Calculated properties

* MnCo2NiAl4 (space group Pmmm), Pmmm order: PBEsol atomic volume 12 Å³ per atom
* ordered Cd0.25Mg0.5Zn0.25O (space group Amm2), -2.4% (001) biaxial strain: PET-OMAD-S (machine-learned potential) atomic volume 13 Å³ per atom
* akimotoite (MgSiO3) (space group R-3), +3% (0001) biaxial strain: PW91 atomic volume 10 Å³ per atom; vs measured: unstrained MgSiO3 (R-3): volume = 8.75 Å³/atom (diffraction)
* LuGa2AlO6 (space group R3): SevenNet-l3i5+D3(BJ) (machine-learned potential) atomic volume 10 Å³ per atom
* TaNbN (space group P4/nmm): PBEsol atomic volume 13 Å³ per atom
* NbVP2 (space group Imm2): PBEsol atomic volume 14 Å³ per atom
* tetragonal NaTaO3: LDA atomic volume 11 Å³ per atom; vs measured: NaTaO3 (Pnma): volume = 12.54 Å³/atom (diffraction)
* Zn4SeTe3 (space group R3m), -1.5% uniaxial strain along [0001]: PET-MAD-S 1.6 (machine-learned potential) atomic volume 27 Å³ per atom
* CoPd (space group Pmmn): MEAM (force field) (remark: doubtful: it relaxed to a cell whose proportions differ from the given one's by over 8%) atomic volume 13 Å³ per atom
* Y2ScAlO6 (space group P-6m2): r2SCAN atomic volume 13 Å³ per atom
* Ga3AlAs3Bi (space group Amm2): PET-OMAD-S+D3(BJ) (machine-learned potential) atomic volume 24 Å³ per atom
* BeCl2 (space group P-3m1), +1.6% [1-100] uniaxial strain: PBE+D3(BJ) atomic volume 17 Å³ per atom; vs measured: unstrained BeCl2 (Ibam): volume = 22.58 Å³/atom (diffraction)
* PbSnHf2O6 (space group P4/mmm): PBEsol atomic volume 14 Å³ per atom
* Ge2SnTiO6 (space group P4/mmm): SevenNet-0 (machine-learned potential) atomic volume 13 Å³ per atom
* Ba2SI2 (space group Ibam), +1.5% [010] uniaxial strain: PET-MAD-S 1.6 (machine-learned potential) atomic volume 45 Å³ per atom
* ordered Ta0.5Nb0.5VO5 (space group P4): SevenNet-l3i5 (machine-learned potential) atomic volume 14 Å³ per atom
* Fe5Co2Pd3 (space group P4/mmm): PBE atomic volume 13 Å³ per atom
* Cd6S3Se2Te (space group P31m), -1.5% [1-100] uniaxial strain: Stillinger-Weber (force field) atomic volume 27 Å³ per atom
* Ag3Cu3Sn2 (space group Pmm2), -1% (001) biaxial strain: MACE-MPA-0 (machine-learned potential) atomic volume 17 Å³ per atom
* Mg5ZnP2BiAs (space group Amm2): PET-MAD-S 1.6 (machine-learned potential) atomic volume 24 Å³ per atom
* ZrAl (space group P4/mmm), +0.8% [001] uniaxial strain: MACE-MPA-0 (machine-learned potential) atomic volume 19 Å³ per atom
* CsLiMoO4 (space group F-43m): AM05 atomic volume 21 Å³ per atom
* TiPt3Al8 (space group C222): PET-OMat-S (machine-learned potential) atomic volume 17 Å³ per atom
* ordered CdS0.5Se0.5 (space group P3m1): Stillinger-Weber (force field) atomic volume 26 Å³ per atom